First-principles data

beta-germanium nitride | HSE06 | lattice constant a 8.026 Å | lattice constant c 3.074 Å | density 5.306 g/cm³ | mean distance to the nearest neighbour 1.830 Å | shortest distance between two atoms 1.827 Å [experimental value: a = 8.028, c = 3.077 Å (β); Ge3N4 (phase not stated): density 5.25 g/cm³ (300 K)]
zinc-blende cadmium sulfide, Te<sub>S</sub> defect, substitution level 1/16 | r2SCAN | lattice constant a 5.918 Å | mean distance from the doped site to its 4 nearest neighbours 2.781 Å | change in volume per atom 2.078 %
UCuSb2 (space group P4/nmm) | PBEsol | lattice constant a 4.294 Å | lattice constant c 9.299 Å | density 10.56 g/cm³ | mean distance to the nearest neighbour 2.867 Å | shortest distance between two atoms 2.658 Å [experimental value: c = 9.64 Å]
monoclinic SnSi<sub>2</sub>Ge<sub>3</sub> (space group Cc, No. 9) | r2SCAN | lattice constant a 7.010 Å | lattice constant b 12.17 Å | lattice constant c 6.991 Å
Ag2CdSnSSe3 (space group Cm), I substituting for Se (site 2 of 2), 1 in 12 | r2SCAN | lattice constant a 8.360 Å | lattice constant b 8.548 Å | lattice constant c 7.460 Å | mean distance from the doped site to its 4 nearest neighbours 2.997 Å | change in volume per atom 2.170 %
trigonal Ni<sub>5</sub>AgIn<sub>9</sub> (space group P31m, No. 157), Cd<sub>In</sub> defect (next to 1 Ag, 6 In and 4 Ni), dopant: Cd, 11.1% | r2SCAN | lattice constant a 7.642 Å | lattice constant c 5.406 Å | mean distance from the doped site to its 11 nearest neighbours 2.951 Å | change in volume per atom -0.271 %
rhombohedral LaYBiTe (space group R3m, No. 160) | r2SCAN | lattice constant a 4.538 Å | lattice constant c 22.18 Å | density 7.105 g/cm³ | mean distance to the nearest neighbour 3.170 Å | shortest distance between two atoms 3.136 Å
orthorhombic Cd<sub>3</sub>ZnSTe<sub>3</sub> (space group Amm2, No. 38) | HSE06 | lattice constant a 4.422 Å | lattice constant b 8.958 Å | lattice constant c 12.57 Å
monoclinic Ca<sub>2</sub>Al<sub>3</sub>Si<sub>4</sub> (space group P2<sub>1</sub>, No. 4), La<sub>Ca</sub> defect (site 1 of 2), substitution level 1/8 | PBEsol | lattice constant a 5.657 Å | lattice constant b 7.904 Å | lattice constant c 7.912 Å | mean distance from the doped site to its 18 nearest neighbours 3.323 Å | change in volume per atom 0.491 %
monoclinic Mg<sub>3</sub>Tl<sub>2</sub>Ga<sub>3</sub> (space group C2/m, No. 12) | PBEsol | lattice constant a 6.225 Å | lattice constant b 17.60 Å | lattice constant c 4.311 Å | density 6.769 g/cm³ | mean distance to the nearest neighbour 2.960 Å | mean distance from Tl to its 12 nearest neighbours 3.220 Å
trigonal PdAs<sub>2</sub>O<sub>6</sub> (palladium metaarsenate) (space group P-31m, No. 162) | r2SCAN | lattice constant a 4.854 Å | lattice constant c 4.652 Å | density 6.161 g/cm³ | mean distance to the nearest neighbour 1.883 Å | shortest distance between two atoms 1.841 Å [experimental value: a = 4.82, c = 4.665 Å (290 K, X-ray powder diffraction)]
tetragonal Pd<sub>2</sub>NiZn (space group P4/mmm, No. 123), Cd<sub>Zn</sub> defect, substitution level 1/8 | r2SCAN (remark: doubtful: the cells may be in different spin or electronic states, so their differences needn't come from the stated change) | lattice constant a 4.271 Å | lattice constant c 2.973 Å | mean distance from the doped site to its 8 nearest neighbours 2.677 Å | change in volume per atom 2.171 %
In2Ga2AlN5 (space group Cm), C substituting for N (next to 2 Ga and 2 In), 1 in 25 | HSE06 | lattice constant a 10.95 Å | lattice constant b 3.272 Å | lattice constant c 8.129 Å | mean distance from the doped site to its 4 nearest neighbours 2.074 Å | change in volume per atom 0.424 %
monoclinic ordered AlP<sub>0.25</sub>Sb<sub>0.75</sub> (space group Cm, No. 8) | r2SCAN | lattice constant a 7.353 Å | lattice constant b 4.247 Å | lattice constant c 14.12 Å | density 3.856 g/cm³ | mean distance to the nearest neighbour 2.556 Å | mean distance from Al to its 4 nearest neighbours 2.605 Å
monoclinic PtNi<sub>3</sub>Si<sub>4</sub> (space group P2<sub>1</sub>/m, No. 11) | r2SCAN | lattice constant a 5.240 Å | lattice constant b 3.401 Å | lattice constant c 11.42 Å | density 7.891 g/cm³ | mean distance to the nearest neighbour 2.300 Å | β of the conventional cell 90.25 °
monoclinic Mg<sub>3</sub>Zn<sub>2</sub>STe<sub>4</sub> (space group Cm, No. 8) | PBEsol | lattice constant a 7.482 Å | lattice constant b 4.333 Å | lattice constant c 18.09 Å | density 4.267 g/cm³ | mean distance to the nearest neighbour 2.620 Å | mean distance from Zn to its 4 nearest neighbours 2.602 Å
O₈P₂SrTi (space group C2/c) | HSE06 | lattice constant a 16.65 Å | lattice constant b 5.170 Å | lattice constant c 8.207 Å [experimental value: a = 16.462, b = 5.172, c = 8.119 Å (single crystal, single-crystal X-ray diffraction, on the paper's own axes)]
tetragonal La<sub>5</sub>As<sub>4</sub>S (space group I4/mmm, No. 139) | r2SCAN | lattice constant a 4.344 Å | lattice constant c 30.69 Å | density 5.885 g/cm³ | mean distance to the nearest neighbour 3.039 Å | shortest distance between two atoms 3.001 Å
rhombohedral Ga<sub>6</sub>AlAsSb<sub>6</sub> (space group R3m, No. 160) | r2SCAN | lattice constant a 4.299 Å | lattice constant c 73.66 Å
HfTiGe2O8 (space group Pmmm), S substituting for O (next to 1 Ge and 2 Ti), 3.12% S | HSE06 | lattice constant a 2.983 Å | lattice constant b 6.560 Å | lattice constant c 6.530 Å | mean distance from the doped site to its 3 nearest neighbours 2.238 Å | change in volume per atom 2.405 %
Pb4Cd3SeTe6 (space group C2/m), Sn substituting for Pb (next to 2 Se and 4 Te), 8.33% Sn | PBEsol | lattice constant a 14.48 Å | lattice constant b 4.394 Å | lattice constant c 13.15 Å | mean distance from the doped site to its 6 nearest neighbours 3.096 Å | change in volume per atom -0.133 %
trigonal Ga<sub>6</sub>P<sub>4</sub>AsSb (space group P3m1, No. 156) | r2SCAN | lattice constant a 3.960 Å | lattice constant c 19.43 Å
K2CaSn2S4 (space group C2/m) | HSE06 | lattice constant a 16.26 Å | lattice constant b 4.060 Å | lattice constant c 10.68 Å | density 2.828 g/cm³ | mean distance to the nearest neighbour 2.705 Å | β of the conventional cell 126.3 °
trigonal Hf<sub>2</sub>CrB<sub>6</sub> (space group P-31m, No. 162) | r2SCAN | lattice constant a 5.344 Å | lattice constant c 3.394 Å